First-principles data

Formula	Symmetry	System	Method	Remark	Result	lab value
Ta2Nb3C5	Immm	uniaxially strained by -0.75% along [100]	r2SCAN	-	unit cell dimension a 3.138 Å; b-axis lattice constant 4.484 Å; cell length c 15.86 Å; ρ_calc 10.42 g/cm^3; mean nearest-neighbour (NN) spacing 2.227 Å; min. Ta–1NN distance 2.216 Å	-
MnFeCo2	Imm2	-2.4% biaxial strain parallel to (001)	PBEsol	-	unit cell dimension a 2.724 Å; b-axis lattice constant 3.863 Å; cell length c 8.107 Å; ρ_calc 8.900 g/cm^3; mean nearest-neighbour (NN) spacing 2.364 Å; min. Fe–1NN distance 2.364 Å	-
K2MnPI	Ima2	+3% biaxial strain in the (100) plane	PBE	not the ground state	unit cell dimension a 6.577 Å; b-axis lattice constant 7.840 Å; cell length c 13.94 Å; ρ_calc 2.689 g/cm^3; mean nearest-neighbour (NN) spacing 2.966 Å; min. P–1NN distance 2.372 Å	-
Cu2TeSe	P-6m2	-1% biaxial strain parallel to (0001)	PBE	-	unit cell dimension a 4.012 Å; cell length c 5.438 Å; ρ_calc 7.311 g/cm^3; mean nearest-neighbour (NN) spacing 2.641 Å; min. Te–1NN distance 2.717 Å; maximum first-shell bond length around tellurium 2.717 Å	-
Hf3Zr2N5	Immm	+2% biaxial strain in the (100) plane	r2SCAN	-	unit cell dimension a 3.168 Å; b-axis lattice constant 4.634 Å; cell length c 16.39 Å; ρ_calc 10.88 g/cm^3; mean nearest-neighbour (NN) spacing 2.263 Å; min. N–1NN distance 2.241 Å	-
Bh CoPt	P-6m2	under 6 GPa pressure	PBEsol	-	unit cell dimension a 2.661 Å; cell length c 4.170 Å; ρ_calc 16.50 g/cm^3; mean nearest-neighbour (NN) spacing 2.590 Å; min. Co–1NN distance 2.590 Å; maximum first-shell bond length around cobalt 2.661 Å	CoPt (phase not stated) at ambient pressure: density 15.7 g/cm³ (X-ray density)
CoAuAl3	P3m1	-1% uniaxial strain along [0001]	LDA	-	unit cell dimension a 4.102 Å; cell length c 5.025 Å; ρ_calc 7.640 g/cm^3; mean nearest-neighbour (NN) spacing 2.435 Å; min. Au–1NN distance 2.491 Å; maximum first-shell bond length around gold 2.837 Å	-
Cd6ZnSTe6	Cm	-	PBEsol	-	unit cell dimension a 14.85 Å; b-axis lattice constant 4.479 Å; cell length c 13.43 Å; ρ_calc 5.746 g/cm^3; mean nearest-neighbour (NN) spacing 2.679 Å; angle β between the conventional lattice vectors a and c 95.75 deg	-
Ga2Al5As7	C2	C2 configuration, 48% heteroatomic pairs	PBEsol	-	unit cell dimension a 12.71 Å; b-axis lattice constant 5.687 Å; cell length c 8.992 Å; ρ_calc 4.122 g/cm^3; mean nearest-neighbour (NN) spacing 2.460 Å; angle β between the conventional lattice vectors a and c 98.14 deg	-
RuCo	R-3m	-	PBEsol	not the ground state	unit cell dimension a 2.581 Å; cell length c 12.38 Å; ρ_calc 11.16 g/cm^3; mean nearest-neighbour (NN) spacing 2.545 Å; shortest interatomic distance involving Ru 2.545 Å	-
SrBi2O6	P-31m	-	PBEsol	-	unit cell dimension a 5.581 Å; cell length c 5.345 Å; ρ_calc 6.929 g/cm^3; mean nearest-neighbour (NN) spacing 2.170 Å; min. O–1NN distance 2.123 Å; maximum first-shell bond length around oxygen 2.123 Å	a = 5.541, c = 5.34 Å (diffraction)
HgSiO3	C2/m	-	PBE+D3(BJ)	-	unit cell dimension a 14.10 Å; b-axis lattice constant 2.954 Å; cell length c 6.186 Å; ρ_calc 7.145 g/cm^3; mean nearest-neighbour (NN) spacing 1.769 Å; angle β between the conventional lattice vectors a and c 93.74 deg	-